Simulation summary

crystal	symmetry	theory	mean atomic volume [Å3/atom]	experiment
fluorite-type LuH2	Fm-3m	DFT-r2SCAN	10.4	volume 10.62 Å³/atom (diffraction)
VRh2Te4	C2/m	DFT-r2SCAN	23.1	-